{"compound": "Na7Co2O6", "space_group": "C2/c", "method": "r2SCAN meta-GGA", "V/N [Å³/atom]": 13.9, "observed": "volume 14.47 Å³/atom (diffraction)"}
{"compound": "Li2MoO4", "space_group": "R-3", "method": "optB86b-vdW", "V/N [Å³/atom]": 13.6, "observed": "volume 13.49 Å³/atom (150 K, diffraction)"}
{"compound": "Sr(OH)2", "space_group": "Pnma", "method": "PET-MAD (a learned potential that was trained on r2SCAN), at its own relaxed structure and not DFT's", "V/N [Å³/atom]": 11.6}
{"compound": "double perovskite Cs2TlAgBr6", "method": "r2SCAN meta-GGA", "V/N [Å³/atom]": 34.7}